Computed values

GGA-PBE predicts that AlO₂H (I2₁2₁2₁) has an atomic volume of 14.0 Å³/atom. In experiments on AlO2H (Pnma), the volume is 7.37 Å³/atom (diffraction).
r²SCAN gives Cu2Mn3O8 (C2/m) an atomic volume of 10.0 Å³/atom. Experimentally, it has a volume of 10.04 Å³/atom (diffraction).
HSE predicts that RbTlF4 (P4/mmm) has an atomic volume of 21.6 Å³/atom.
r²SCAN predicts that CuS (R-3m) has an atomic volume of 16.8 Å³/atom. When CuS (P63/mmc) is measured, the volume is 16.82 Å³/atom (55 K, diffraction).
HSE gives MgPb₂F₆ (Imm2) an atomic volume of 14.2 Å³/atom.
r²SCAN predicts that Ir₆Hf₂B (P4/mmm) has an atomic volume of 14.5 Å³/atom.
r²SCAN+U predicts that infinite-layer FeSrO₂ has an atomic volume of 13.9 Å³/atom. Experiment gives it a volume of 13.84 Å³/atom (diffraction).
GGA-PBE predicts that ThRu2B2 (Fddd) has an atomic volume of 15.0 Å³/atom.